Simulation summary

When B2 CsAu is calculated with PBE+D3, the mean atomic volume is 38.1 A^3/atom. In experiments on CsAu (Pm-3m), the volume is 38.71 Å³/atom (diffraction).
When GdNi in Cmcm is calculated with BEEF-vdW, with its ensemble's spread, the enthalpy of formation is -0.43 eV atom⁻¹. In the lab, it shows a formation enthalpy of -60 kJ/mol (298 K, high temperature calorimetry).
When Ag$_{7}$AsS$_{6}$ in P2$_{1}$3 is calculated with SCAN, the cell parameter a is 10.477 Å. Experiment gives it a = 10.475 Å (diffraction).
When CaV2O6 in C2/m is calculated with PBE+D3 (remark: of the electrons alone, at long wavelengths), the optical refractive index is 2.02 and the refractive index anisotropy (Δn) is 0.293.
When Ba$_{3}$Bi$_{2}$TeO$_{9}$ in P$\bar{3}$c1 is calculated with r2SCANh, the computed band-gap energy is 3.18 eV.
We ran vdW-DF-cx on TiAl3-type TaPd$_{3}$ and found that its enthalpy of formation is -0.52 eV atom⁻¹. In experiments on it, the formation enthalpy is -144.4 kJ/mol (direct synthesis calorimetry at 1473 K).
When EuMg2Sb2 in P-3m1 is calculated with revPBE, the enthalpy of formation is -0.74 eV atom⁻¹.
When 1T-TiTe2 in P-3m1 is calculated with r2SCANh, the mean atomic volume is 29.0 A^3/atom. Experiment gives it a volume of 26.76 Å³/atom (diffraction).
We ran rev-vdW-DF2 on spinel Sn3N4 in Fd-3m and found that its enthalpy of formation is 0.09 eV atom⁻¹.
We ran vdW-DF-cx on La$_{3}$S$_{4}$ in I$\bar{4}$3d and found that its compression modulus is 85 GPa. As measured, it has a bulk modulus of 74 GPa.
We ran r2SCAN+rVV10 with independent particles and HSE06's gap on ZrSe$_{3}$ in P2$_{1}$/m (cell and ions relaxed in r2SCAN+rVV10) (remark: at long wavelengths) and found that its optical refractive index is 3.09 and its refractive index anisotropy (Δn) is 0.598.
When orthorhombic Al$_{2}$W$_{3}$O$_{12}$ is calculated with PBEsol, the NAC-corrected ω$_{max}$ at Γ is 1040 1/cm.